DFT results

Within MGGAC, L10 VIr [P4/mmm] is found to have a DOS within ~0.4 eV of EF of 1.011 states/eV per atom.

BaMg6Al2 [P4/mmm] was studied in GGA-PBEsol, where its C33 equals 52.75 GPa, its C44 equals 35.95 GPa and its isotropic Poisson ratio (VRH) equals 0.225.

Within PBEsol+U, Cl substituting for O in PuO2 [Fm-3m] (1 in 16) is found to have a net μ_spin per cell of 33 μ_B and a largest atomic spin magnetic moment of 4.524 μ_B.

Within DFT-LDA, the (110) facet of half-Heusler ZrRuSb (film 6.6 angstroms in thickness) is found to have an electron work function of 4.2 eV.

Ta substituting for Nb (next to 2 Mo, 4 Nb and 2 W) in Nb2WMo4 [Fmm2] (25% Ta) was studied in r²SCAN, where its DOS within ~0.4 eV of EF equals 0.561 states/eV per atom.

C_i⁰ in TiNb2Ru4Al [R-3m] (32-site supercell, all Δμ = 0 relative to the elemental phases) was studied in DFT-LDA (remark: doubtful: it includes the strain energy of another functional's geometry), where its defect formation energy equals 0.2 eV.

Within rev-vdW-DF2, Zr2GeAsTe2 [P-4m2] is found to have a V/N of 22 Å³/atom.

A 2D sheet of HfSTe [P21/m] (layer number N = 1) was studied in r2SCAN+D3(BJ), where its EA equals 4.8 eV.

Within HSE, Co2PdSi2 [P4/mbm] is found to have a DOS within ~0.2 eV of EF of 0.364 states/eV per atom.

As substituting for Ta in M'-YTaO4 [P2/c] (1 in 4) was studied in B3LYP, where its calculated widest DOS gap near the Fermi level EF equals 5.925 eV and its calculated E_gap (HOMO-LUMO) equals 5.925 eV. In the lab, YTaO4 (P2/c) shows an optical gap of 5.1 eV (at an unstated temperature, from absorption and luminescence, on a powder).

The (100) facet of LaNiGe3 [I4mm] (film 6.6 angstroms in thickness) was studied in HSE, where its calculated electronic band gap equals 0.0 eV.

cubic BAs was studied in GGA-PBEsol, where its highest Γ-point phonon frequency of the simulation cell equals 728.5 1/cm.

Within MS1, A15 V3Si is found to have a DOS within ~0.4 eV of EF of 1.193 states/eV per atom.

A slab model of the (001) surface of Ir2NiGe4 (≈11-Å-thick layer with the outermost Ir substituted by Ru, indices in the ordered crystal's lattice basis) was studied in DFT-LDA, where its DOS within ~0.2 eV of EF equals 0.621 states/eV per atom.

Within rev-vdW-DF2, the (11-20) facet of AgCl [R3m] (film 8.4 angstroms in thickness) is found to have an EA of 5.0 eV. In the lab, AgCl (Fm-3m) shows an electron affinity of 3 eV.

Within HSE, Va_Al⁰ (site 3 of 4) in Ga4Al4AsSb7 [P1] (supercell of 32 atoms) is found to have a calculated widest DOS gap near the Fermi level EF of 0.569 eV and a calculated E_gap (HOMO-LUMO) of 0.000 eV.

Ni6CoPt [P-6m2] was studied in PBEsol+DMFT, where its largest long-lived d-shell local moment in the paramagnetic state equals 1.552 μ_B, its largest instantaneous d-electron local moment equals 1.866 μ_B and its quasiparticle mass enhancement factor m*/mb equals 2.667.

Within vdW-DF-cx, the (001) facet of ScPdAg [Cmcm] (film 10.7 angstroms in thickness) is found to have an electron work function of 3.6 eV.

Be2Zn3SSe4 [Cm] was studied in GGA-PBEsol, where its lowest zone-center optical phonon frequency (negative if imaginary) equals 63.44 1/cm.

Va_F⁰ in TaO2F [Imma] (32-site supercell, all Δμ = 0 relative to the elemental phases) was studied in MS-B86bl (remark: doubtful: it includes the strain energy of another functional's geometry), where its defect formation energy equals 5.2 eV.

Within GGA-PBEsol, the (11-20) facet of CoNiAl6 [R3m] (film 4.1 angstroms in thickness) is found to have a DOS within ~0.2 eV of EF of 0.787 states/eV per atom, a spin polarisation of the electronic states near the Fermi level of -28.95 % and a largest atomic spin magnetic moment of 1.671 μ_B.

AuSn3Te4 [R3m] was studied in r2SCAN+SOC, where its DOS within ~0.4 eV of EF equals 0.352 states/eV per atom.

The (11-20) facet of Mg4IrPdIn2 [P-6m2] (film 6.9 angstroms in thickness) was studied in HSE, where its calculated electronic band gap equals 0.0 eV.

Os_Fe in TiNbFe4 [F-43m] (site fraction 1/16) was studied in mBEEF (remark: doubtful), where its DOS within ~0.4 eV of EF equals 0.915 states/eV per atom, its spin polarisation of the electronic states near the Fermi level equals -20.92 %, its net μ_spin per cell equals 23.93 μ_B and its largest atomic spin magnetic moment equals 2.336 μ_B.